Calculated properties

[LDA] Ti4CrAlN2 (space group P-6m2), (11-20) surface, 4.4 Å film: net spin moment = 0.0 μB/atom
[r²SCAN+rVV10] (11-20) Cr₂NRh surface (space group R3m), film thickness 4.0 Å: surface energy per unit area = 3.0 J/m2
[r2SCAN] double perovskite Cl₆Cs₂FeNa, neutral Vac(Cl), 30-atom supercell: max. displacement of host atoms = 0.326 Å
[r²SCANh] Ge9Si5 (space group Cm): calculated largest spacing between adjacent energy levels near the Fermi level = 1.160 eV, calculated HOMO-LUMO energy gap ΔE_HL = 1.160 eV
[HSE12s] (010) Au₂SbSn₂ surface (space group Cmc2₁), film thickness 12.6 Å: calculated bandgap = 0.0 eV
[r²SCAN+rVV10] Ge₄NiPdPt₆ (space group Pm): formation energy from the elements = -0.4 eV per atom
[vdW-DF3-opt1] Pd₃V₁₃ (space group Amm2), neutral Va(V) (site 2 of 7), 32-atom supercell: density of states within about 0.4 eV of the Fermi energy = 1.092 states/eV per atom
[PBEsol] CsCl-type LaTl (space group Pm-3m), neutral La vacancy, 32-atom cell: density of states within about 0.4 eV of the Fermi energy = 0.906 states/eV per atom
[r²SCAN+rVV10] Zr4NiGa (space group P4/mcc), (101) surface, 8.2 Å film: density of states within about 0.2 eV of the Fermi energy = 1.030 states/eV per atom
[PBEsol] Ru2CoNi2Al5 (space group P4mm): formation energy from the elements = -0.7 eV per atom
[PBEsol] O₄Pb₃ (space group Pbam), Ni(Pb) (site 1 of 2), 1 of 12 replaced: ΔE_sub = 1.4 eV
[r2SCAN] CCrTi (space group P-62m) (remark: doubtful: the average over energy may be far from the value at the Fermi level itself, and can even change the other way): density of states within about 0.4 eV of the Fermi energy = 0.344 states/eV per atom
[vdW-DF-C09] Ti2Co4Al3 (space group P-3m1), neutral Ti-on-Co antisite (8-fold site), 36-atom cell: density of states within about 0.4 eV of the Fermi energy = 0.888 states/eV per atom, spin polarisation in the vicinity of the Fermi level = -1.91 %, net spin magnetic moment per cell = 2.959 Bohr magnetons, largest local magnetic moment (spin contribution) = 0.569 Bohr magnetons
[r²SCAN+SOC] (100) Al₂As₃Ga surface (space group Pmn2₁), film thickness 8.0 Å: ionization potential = 5.5 eV
[HSE12s] MgRh2PtB (space group P4/mmm), Ga substituting for B, 1 in 8: density of states within about 0.4 eV of the Fermi energy = 0.479 states/eV per atom
[r2SCAN] Hf₂Ir (space group Fd-3m): length of lattice vector a = 12.35 Å [experiment: a = 12.352 Å (Ti2Ni type)]
[HSE06] AlMg₂Pd₄Y (space group R-3m): density of states within about 0.4 eV of the Fermi energy = 0.320 states/eV per atom
[WC] θ-Al₂Cu (space group I4/mcm), Li(Al), dopant: Li, 25%: density of states within about 0.4 eV of the Fermi energy = 0.293 states/eV per atom
[r²SCAN+SOC] YCu2Ga2 (space group I4/mmm), Sc substituting for Y, 1 in 5: density of states within about 0.4 eV of the Fermi energy = 0.455 states/eV per atom
[PET-OMat-S (machine-learned potential)] Au₃Se₄Ta (space group P-43m): Hill-averaged shear modulus G_H = 11.87 GPa, E_VRH = 31.19 GPa, C11 = 48.88 GPa, C12 = 17.52 GPa, C44 = 9.84 GPa, Poisson's ratio from the Hill-averaged bulk and shear moduli = 0.314
[PBEsol] rhombohedral KNbO3 (space group R3m): m_e* = 0.67 m0
[r²SCAN+SOC] Ba₂Cu₆P₃ (space group P-62m), La(Ba), 1 of 6 replaced: ΔE_sub = -0.2 eV
[r2SCAN] InK₂NaSb₂ (space group Cmce): length of lattice vector a = 14.10 Å, b = 16.48 Å, c = 7.034 Å [experiment: a = 14.032, b = 16.399, c = 7.009 Å (single crystal, single-crystal X-ray diffraction, on the paper's own axes)]
[vdW-DF2] NSi (space group Pnnm): V/N = 13 A^3/atom
[r²SCAN+SOC] Ti4GaC2 (space group Cmcm), neutral Ti vacancy (4-fold site), 42-atom cell, from the pure elements (remark: doubtful: it includes the strain energy of another functional's geometry): energy of formation = 6.5 eV
[HSE06] Br₂I₂In₂Sn (space group C2/m): V/N = 39 A^3/atom
[PBEsol] Ba4SbS2 (space group Cmcm), (010) surface, 14.6 Å film: work function φ = 2.2 eV
[PET-MAD-S 1.6 (machine-learned potential)] AgCu₂Fr₃Sb₂ (space group C2/m): bulk modulus B = 21 GPa
[r²SCAN+SOC] Ca2MgIn6 (space group P-3m1), (10-10) surface, 11.1 Å film: work function φ = 3.5 eV
[PBEsol] CHf₆N₅ (space group P2/m), neutral Oᵢ, 24-atom supercell: density of states within about 0.4 eV of the Fermi energy = 0.206 states/eV per atom
[WC] TiMnSb (space group P4/nmm): C33 = 234.7 GPa, C44 = 21.97 GPa, Poisson's ratio from the Hill-averaged bulk and shear moduli = 0.333, longitudinal wave velocity of the polycrystalline aggregate = 5.081 km s⁻¹, speed of sound (shear waves, polycrystal) = 2.541 km s⁻¹, Θ_D (elastic) = 330.5 K
[r2SCAN] Cu₂Ga₄Pd₂Y₃ (space group Cm): mass density = 7.258 g cm⁻³, average distance from each atom to its closest neighbor = 2.658 Å, length of lattice vector a = 15.71 Å, b = 4.151 Å, c = 6.875 Å, angle β between the conventional lattice vectors a and c = 115.3 deg